Calculations on europium(II) orthosilicate (Eu2SiO4) (No. 12) with DFT-PBE yield a calculated least direct gap of 0.15 eV. Experiment gives Eu2SiO4 (P21/c) a band gap of 2.5 eV (295 K, optical absorption edge).

Calculations on the cesium bismuth iron oxide CsBiFe2O5 (No. 123) with r2SCAN+rVV10 yield a volume of 13 Å³ per atom.